First-principles data

HgTe (space group F-43m), at 8 GPa by WC -> calculated band gap 0.00 eV; vs experimental value: HgTe (F-43m) at ambient pressure: band gap = 0.0 eV (300 K)
famatinite Cu3SbS4 (space group I-42m), at 4 GPa by DFT (r2SCAN) -> calculated band gap 0.00 eV; vs experimental value: Cu3SbS4 (famatinite, I-42m) at ambient pressure: band gap = 0.74 eV (298 K)
CdZn<sub>2</sub>S<sub>3</sub> (space group P3m1) by DFT-LDA -> calculated band gap 1.37 eV
antifluorite Mg<sub>2</sub>Si, uniaxial strain ∥ [001]: -3% by hybrid DFT (HSE06) (remark: doubtful: the step to a band edge, which was taken from another method's bands, may not hold here) -> calculated band gap 0.36 eV; vs experimental value: unstrained Mg2Si (antifluorite, Fm-3m): band gap = 0.78 eV
Ge<sub>2</sub>Sn (space group I4<sub>1</sub>/amd) by DFT-LDA -> calculated band gap 0.00 eV
rutile MgF<sub>2</sub>, under 6 GPa by HSE06@PBE -> calculated band gap 9.67 eV; vs experimental value: MgF2 (P42/mnm) at ambient pressure: band gap = 12.4 eV (reflectance)
rocksalt RbCl (space group Fm-3m) by HSE06@PBE -> calculated band gap 6.34 eV; vs experimental value: band gap = 8.2 eV (rocksalt, 80 K, direct, Γ15(3/2)-Γ1 interband threshold, optical absorption)
rock-salt LiCl (space group Fm-3m), at 2.5 GPa by DFT-LDA -> calculated band gap 6.49 eV; vs experimental value: LiCl (NaCl structure, Fm-3m) at ambient pressure: band gap = 9.4 eV
antifluorite K<sub>2</sub>S, under 1.5 GPa by GW (G₀W₀@PBE) -> calculated band gap 4.39 eV
L10 AuCu, under 3 GPa by DFT (PBE) -> calculated band gap 0.00 eV
calcite LuBO3 (space group R-3c) by DFT (PBEsol) -> calculated band gap 4.96 eV
zincblende BAs by DFT (PBE) -> calculated band gap 1.19 eV; vs experimental value: band gap = 1.82 eV (zincblende)
ZrTiSi (space group R3m) by SCAN -> calculated band gap 0.00 eV
Al<sub>3</sub>PAs<sub>2</sub> (space group I-4m2) by GW (G₀W₀@PBE) -> calculated band gap 2.09 eV
SrHgO2 (space group R-3m), on the lattice of BaHgO2 by GLLB-SC -> calculated band gap 4.42 eV
LaNbS<sub>4</sub> (space group C2/c) by vdW-DF -> calculated band gap 0.56 eV
B1 CaS by HSE06@PBE -> calculated band gap 3.50 eV; vs experimental value: band gap = 4.43 eV (NaCl type, single crystal, 2 K, indirect, X conduction band to Gamma valence band)
Li<sub>2</sub>CN<sub>2</sub> (space group I4/mmm), (001)-plane biaxial strain: +1.5% by hybrid DFT (HSE06) -> calculated band gap 4.88 eV
cubic KTaO<sub>3</sub> by HSE06@PBE -> calculated band gap 3.94 eV; vs experimental value: band gap = 3.4 eV
GaBP2 (space group P3m1) by PBE0@PBE -> calculated band gap 1.68 eV
BN (space group Fmm2), (010)-plane biaxial strain: -1.5% by rev-vdW-DF2 -> calculated band gap 3.49 eV; vs experimental value: unstrained BN (h-BN, P63/mmc): band gap = 6.1 eV
zincblende BP, uniaxial strain ∥ [001]: +2.4% by PBE0@PBE -> calculated band gap 2.39 eV; vs experimental value: unstrained BP (F-43m): band gap = 2.1 eV
AlMoC2 (space group P-6m2), on the lattice of AlNbC2 by DFT (PBEsol) -> calculated band gap 0.00 eV
SiGe (space group P-6m2), (0001)-plane biaxial strain: +3.6%, cell clamped out of plane by DFT (PBEsol) -> calculated band gap 0.00 eV; vs experimental value: Si0.5Ge0.5 (alloy, amorphous): optical gap = 1.45 eV (film, hydrogenated a-Si,Ge:H, about 50 at.% Ge, glow discharge, Tauc plot)
brucite-type ZnH<sub>2</sub>O<sub>2</sub> by GW (G₀W₀@PBE) -> calculated band gap 4.70 eV
ZnSiN<sub>2</sub> (space group P3m1), (0001)-plane biaxial strain: +2% by GW (G₀W₀@PBE) -> calculated band gap 1.75 eV
rock-salt SrS (space group Fm-3m), at 4 GPa by GW (G₀W₀@LDA) -> calculated band gap 3.86 eV; vs experimental value: SrS (face-centred cubic, Fm-3m) at ambient pressure: band gap = 4.3 eV
delafossite AgInO<sub>2</sub>, under 10 GPa by HSE06@PBE -> calculated band gap 1.66 eV; vs experimental value: AgInO2 (3-layer polytype, R-3m) at ambient pressure: band gap = 2.05 eV (powder, diffuse reflectance)
CaMg<sub>2</sub>Sb<sub>2</sub> (space group P-3m1), (0001)-plane biaxial strain: -1.5% by GW (G₀W₀@PBEsol) -> calculated band gap 1.62 eV
BaCu2S2 (space group I4/mmm), +3% biaxial strain in the (001) plane, other dimensions held by r²SCAN+D4 -> calculated band gap 0.61 eV; vs experimental value: unstrained BaCu2S2 (phase not stated): band gap = 2.3 eV
tetragonal YC2 (space group I4/mmm) by PW91 -> calculated band gap 0.00 eV; vs experimental value: band gap = 0 eV (CaC2 type (C11a), body-centred tetragonal, a metal, no gap)
MoW<sub>2</sub> (space group I4/mmm) by WC -> calculated band gap 0.00 eV